DFT results

Calculations on Sc4IrCuZn2 (space group No. 166) with DFT (PBEsol) yield a volume of 17 Å³/atom.
With DFT (PBEsol), we obtain for Bi2FeAlO6 (space group No. 146) (uniaxial strain ε = +1.5% along [0001]) (remark: not the ground state) a volume of 12 Å³/atom.
With DFT (PBE), we obtain for Co3NiSi8 (space group C2/m) a volume of 13 Å³/atom.
With DFT (PBEsol), we obtain for Pd2Ni2GeSi3 (space group No. 6) (+1.5% equibiaxial strain in (010)) a volume of 14 Å³/atom.
Calculations on Al3Nb3N8 (space group P-6) with DFT (PBE) yield a volume of 14 Å³/atom.
With DFT (PBE), we obtain for rock-salt ZrN a volume of 12 Å³/atom. Measurements on it find a volume of 11.99 Å³/atom (diffraction).
With SevenNet-0 (machine-learned potential), we obtain for TiVP2 (space group No. 44) (+0.8% equibiaxial strain in (010)) a volume of 15 Å³/atom.
Calculations on CoNiCu2 (space group No. 25) (uniaxial strain ε = +1.5% along [001]) with PET-OMat-S (machine-learned potential) yield a volume of 11 Å³/atom.
With GFN1-xTB (tight binding), we obtain for In5GaN6 (space group No. 156) a volume of 17 Å³/atom.
With DFT (r2SCAN), we obtain for InGaPAs (space group No. 156) (+1.2% equibiaxial strain in (0001)) a volume of 25 Å³/atom.
With PET-MAD-S 1.6 (machine-learned potential), we obtain for Nb3WO8 (space group No. 10) (-2% equibiaxial strain in (001)) a volume of 11 Å³/atom.
Calculations on Ga5AlAs6 (space group No. 156) with GFN1-xTB (tight binding) yield a volume of 24 Å³/atom.
With MACE-MPA-0 (machine-learned potential), we obtain for LiAlSn2O6 (space group R3) a volume of 11 Å³/atom.
Calculations on InGeSbTe4 (space group I-4m2) (at 8 GPa) with MACE-MPA-0 (machine-learned potential) yield a volume of 27 Å³/atom.
With DFT (r2SCAN), we obtain for CdAl2SnO6 (space group No. 187) (at 9 gigapascals) a volume of 12 Å³/atom.
Calculations on HfTi6N7 (space group No. 139) (-2% equibiaxial strain in (001)) with GFN1-xTB (tight binding) yield a volume of 9 Å³/atom.